Computed values

Al1 B7 P8 (Pmm2, No. 25)
functional: r2SCAN+D3(BJ)
cell parameter a: 3.254 Å
length of lattice vector b: 7.239 Å
lattice constant c: 11.49 Å
ρ: 2.150 g/cm^3
avg. NN distance r$_{NN}$: 1.868 Å

Cs2 Cu1 Nb1 Se4 (Fddd, No. 70), at 0.5 gigapascals
functional: PBEsol
cell parameter a: 5.706 Å
length of lattice vector b: 14.26 Å
lattice constant c: 24.83 Å
ρ: 4.853 g/cm^3
avg. NN distance r$_{NN}$: 2.709 Å
shortest center-to-vertex distance in the Se coordination polyhedron: 2.407 Å
experimental value: Cs2 Cu1 Nb1 Se4 (Fddd): a = 5.804, b = 14.486, c = 25.418 Å (293 K, X-ray diffraction, on the paper's own axes)

AgPbFeF6 (P-31c)
functional: PBE+U
cell parameter a: 5.861 Å
lattice constant c: 10.05 Å

Co2 Fe1 Ni3 (C2/m, No. 12), at 5 gigapascals
functional: PBEsol
cell parameter a: 7.838 Å
length of lattice vector b: 3.420 Å
lattice constant c: 4.915 Å
ρ: 9.378 g/cm^3
avg. NN distance r$_{NN}$: 2.412 Å
shortest center-to-vertex distance in the Ni coordination polyhedron: 2.417 Å